DFT results

LaAgCoGe2 (I-4m2) by PBEsol => magnetic moment per atom 0.3 μB per atom
beta-silicon nitride by PBE (remark: doubtful) => enthalpy of formation -1.1 eV/atom [experimental value: formation enthalpy -828 kJ/mol (powder, 298.15 K, fluorine combustion calorimetry)]